TaNbC (P3m1) was studied in PET-OMAD-S (machine-learned potential), where its V/N equals 13.7 A^3/atom. Within DFT-PBEsol, the (0001) surface of trigonal Ir2Ru (P-3m1) (20.1 Å slab) is found to have an average DOS within approximately ±0.2 eV of the Fermi level of 1.020 states/eV per atom. Within DFT-PBE, the (100) surface of tetragonal PdFeZrSi2 (I-4m2) (5.8 Å slab) (remark: doubtful) is found to have an average DOS within approximately ±0.2 eV of the Fermi level of 0.916 states/eV per atom. The (10-10) surface of L11 CoPt (R-3m) (3.9 Å film) was studied in PET-OMat-S (machine-learned potential), where its E_surf equals 1.92 J/m2. hexagonal Mo3TiC4 (P-6m2) was studied in HSEsol, where its net spin moment equals 0.13 μ_B/atom. Within DFT (LDA), GeS2 (P42/nmc) is found to have a V/N of 20.5 A^3/atom. In experiments on GeS2 (I-42d), the volume is 22.88 Å³/atom (diffraction). Within RPBE, TaNbSe3 (P21/m) is found to have an average DOS within approximately ±0.2 eV of the Fermi level of 0.442 states/eV per atom. hexagonal WVN2 (P-6m2) was studied in SCAN, where its average DOS within approximately ±0.4 eV of the Fermi level equals 0.450 states/eV per atom. The (11-20) surface of TaWC (P3m1) (4.6 Å film) was studied in DFT-PBE, where its work function Φ equals 3.80 eV. trigonal GaInSe2 (P3m1) was studied in hybrid DFT (HSE06), where its calculated smallest direct gap equals 1.153 eV. Within DFT (r2SCAN), cubic ZrCe3O8 (Pm-3m) (remark: doubtful: it includes the strain energy of another functional's geometry) is found to have a ΔEf of -3.74 eV atom⁻¹. Within DFT (r2SCAN), the (11-20) surface of rhombohedral AlGa4P5 (R3m) (3.9 Å slab) is found to have an E_surf of 0.73 J/m2. Within PET-MAD-S 1.6 (machine-learned potential), a neutral Hf vacancy in HfZr2TiN4 (R3m) (32-atom cell, from the pure elements) is found to have an E_f of 2.68 eV. Within DFT-PBEsol, trigonal Sn2Si5Ge (P3m1) (remark: doubtful: it includes the strain energy of another functional's geometry) is found to have a mixing enthalpy with respect to P3m1 SnGe3 and P3m1 SnSi3 of 10.80 meV atom⁻¹. A substitutional Mg impurity at the Ge site in 1T-germanium diiodide (substituted fraction x = 1/9) was studied in rev-vdW-DF2, where its lattice parameter along the a axis equals 4.237 Å, its c equals 6.919 Å, its doped-site bond distance d_avg, averaged over the 6 nearest neighbours equals 2.941 Å and its relative variation of the volume per atom equals -0.367 %. A sheet of Y4C4I3Br was studied in DFT-PBE, where its average distance from each atom to its closest neighbor equals 2.240 Å, its geometric thickness (center to center of the outermost atoms) equals 7.029 Å, its lattice parameter along the a axis equals 3.879 Å, its b-axis lattice constant equals 7.236 Å, its average distance from Br to its 3 nearest neighbors equals 2.962 Å and its average distance from I to its 3 nearest neighbors equals 3.149 Å.